{"formula": "CuIn₄Ni", "sg": "I422", "xc": "HSE", "remark": "doubtful: it includes the strain energy of another functional's geometry", "energy of formation [eV/atom]": -0.11}
{"formula": "InNH2", "sg": "P3m1", "xc": "rev-vdW-DF2", "volume [Å³/atom]": 13.1}
{"formula": "CInVZr", "sg": "P3̄m1", "xc": "PET-OMAD-S (machine-learned potential)", "bulk modulus [GPa]": 126}
{"formula": "fluorite-type Al2Cu", "sg": "Fm-3m", "lab value": "Al2Cu (I4/mcm): Debye temperature 402 K (single crystal, from elastic constants, pulse-echo-overlap elastic constants at 4.2 K)", "xc": "GGA-PBEsol", "longitudinal speed of sound in a polycrystal [km/s]": 6.599, "transverse speed of sound in a polycrystal [km/s]": 3.774, "elastic Debye temperature [K]": 498.7}
{"formula": "ordered Mg₀.₇₅Cd₀.₂₅Te", "sg": "P4̄3m", "xc": "r²SCAN", "energy of formation [eV/atom]": -0.94}
{"formula": "Al₂B₄Hf₃", "sg": "R32", "case": "under uniaxial strain of +0.8% in the [11̄00] direction", "xc": "PET-OMAD-S (machine-learned potential)", "energy relative to the unstrained cell [meV/atom]": 0.684, "uniaxial stress, positive in tension [GPa]": 2.217}
{"formula": "Ge₂SiSnTe₈", "sg": "P4̄", "xc": "AM05", "remark": "doubtful: it includes the strain energy of another functional's geometry", "energy of formation [eV/atom]": -0.01}
{"formula": "AlB₈TaTi₂", "sg": "P6/mmm", "xc": "MS2", "density of states within about 0.4 eV of the Fermi level [states/eV per atom]": 0.210}
{"formula": "LaY2Cu3O6", "sg": "C2/m", "xc": "SOGGA", "hole mass (harmonic mean over directions) [m_e]": 1.870}
{"formula": "Ca₄PbTe₅", "sg": "I4/mmm", "case": "[100], [001] shear strain component = +3.6%", "xc": "r²SCAN", "lowest optical phonon at the zone centre (negative if imaginary) [cm⁻¹]": 28.99}
{"formula": "InGa4Sb5", "sg": "R3m", "lab value": "Ga0.8In0.2Sb (alloy, F-43m): thermal conductivity 0.068 W/(cm K) (polycrystal, 300 K)", "xc": "PET-MAD-S 1.6+D3(BJ) (machine-learned potential)", "mean lattice thermal conductivity at 300 K [W/(m K)]": 15.77, "lattice thermal conductivity across the c axis at 300 K [W/(m K)]": 17.72, "lattice thermal conductivity along the c axis at 300 K [W/(m K)]": 11.87, "mean lattice thermal conductivity at 300 K with a single isotope of each element [W/(m K)]": 15.96}
{"formula": "Al₃AsInP₃", "sg": "P3m1", "xc": "PET-OMat-S (machine-learned potential)", "volume [Å³/atom]": 22.8}
{"formula": "ordered Sr₀.₅Ca₀.₅O₂", "sg": "P2/c", "xc": "HSEsol", "remark": "without LO-TO splitting", "top optical phonon [cm-1]": 978}
{"formula": "LuO₄Sb", "sg": "Cmmm", "xc": "LDA", "remark": "without LO-TO splitting", "top optical phonon [cm-1]": 757}
{"formula": "TiVZr₂", "sg": "F4̄3m", "case": "using the TiNb₂V cell parameters", "xc": "HSE12s", "theoretical band gap [eV]": 0.00}
{"formula": "ZrSiC2", "sg": "P3m1", "case": "+1.2% biaxial strain in the (0001) plane", "xc": "HSE", "theoretical band gap [eV]": 1.64}
{"formula": "AlBNP", "sg": "P3m1", "case": "under uniaxial strain of -1% in the [11̄00] direction", "xc": "GGA-PBEsol", "lowest optical phonon at the zone centre (negative if imaginary) [cm⁻¹]": 177.5, "mean lattice thermal conductivity at 300 K [W/(m K)]": 201.4, "lattice thermal conductivity across the c axis at 300 K [W/(m K)]": 239.9, "lattice thermal conductivity along the c axis at 300 K [W/(m K)]": 124.4, "mean lattice thermal conductivity at 300 K with a single isotope of each element [W/(m K)]": 205.9}
{"formula": "MoTa₄", "sg": "C2/m", "xc": "r²SCAN", "phonon-limited resistivity at 300 K [μΩ cm]": 19.1}
{"formula": "S₂Sc₂Se", "sg": "Immm", "xc": "rev-vdW-DF2", "shear modulus (Hill average) [GPa]": 37.33, "Young's modulus (Hill average) [GPa]": 92.33, "Poisson's ratio (Hill average)": 0.237, "longitudinal speed of sound in a polycrystal [km/s]": 5.588, "transverse speed of sound in a polycrystal [km/s]": 3.283}
{"formula": "Zr3NbTi4Ge4", "sg": "Amm2", "xc": "HISS", "density of states within about 0.4 eV of the Fermi level [states/eV per atom]": 0.602}
{"formula": "Ge₂NbSi₂Ti", "sg": "F222", "xc": "AM05", "volume [Å³/atom]": 14.8}
{"formula": "PbPt₃Sn₂", "sg": "R32", "xc": "MACE-MPA-0 (machine-learned potential)", "shear modulus (Hill average) [GPa]": 33.92, "Young's modulus (Hill average) [GPa]": 92.20, "highest zone-centre vibration of the computed cell [cm⁻¹]": 165.4, "energy of mixing from PtSn and PtPb in the P63/mmc structure [meV/atom]": 0.919, "Poisson's ratio (Hill average)": 0.359, "longitudinal speed of sound in a polycrystal [km/s]": 3.415}
{"formula": "B₂Ga₂InN₅", "sg": "R3m", "case": "P = 1.5 GPa", "xc": "SevenNet-0 (machine-learned potential)", "volume [Å³/atom]": 9.9}
{"formula": "AsGa₂In₂P₂Sb", "sg": "P2", "case": "+2% (100) biaxial strain, out-of-plane dimension fixed", "xc": "LDA", "energy relative to the unstrained cell [meV/atom]": 8.929, "mean in-plane stress, positive in tension [GPa]": 2.732}
{"formula": "Al₄GaN₂P₃", "sg": "I4̄m2", "xc": "r2SCAN+SOC", "remark": "doubtful: the gap is so narrow that the bands may be inverted", "mean electron mass [m_e]": 0.15}
{"formula": "Nb3Au2", "sg": "I4/mmm", "case": "-1.5% uniaxial strain along [100]", "xc": "HSE", "lowest optical phonon at the zone centre (negative if imaginary) [cm⁻¹]": 94.33}
{"formula": "LaPtGe2Al", "sg": "I4mm", "case": "on the lattice of LaPtGe2Si", "xc": "r²SCAN", "density of states within about 0.2 eV of the Fermi level [states/eV per atom]": 0.359}
{"formula": "Co₂PbSc", "sg": "Fm3̄m", "xc": "GGA-PBEsol", "bulk modulus [GPa]": 143}
{"formula": "Cd₂Mg₂SeTe₃", "sg": "R3m", "xc": "GGA-PBEsol", "remark": "doubtful", "mean electronic relative permittivity": 6.865, "long-wavelength refractive index (mean over directions)": 2.620}
{"formula": "PdSi₂Ta₂", "sg": "Immm", "xc": "HSE03", "volume [Å³/atom]": 15.0}
{"formula": "Ca₆S₃SeTe₂", "sg": "C2", "xc": "HSE", "energy of formation [eV/atom]": -2.09}
{"formula": "CuNbO₃", "sg": "C2/m", "case": "+2.4% (001) biaxial strain, out-of-plane dimension fixed", "lab value": "unstrained CuNbO3 (C2/m): smallest direct gap 2.09 eV (powder, diffuse reflectance)", "xc": "HSE", "theoretical smallest direct gap [eV]": 2.146}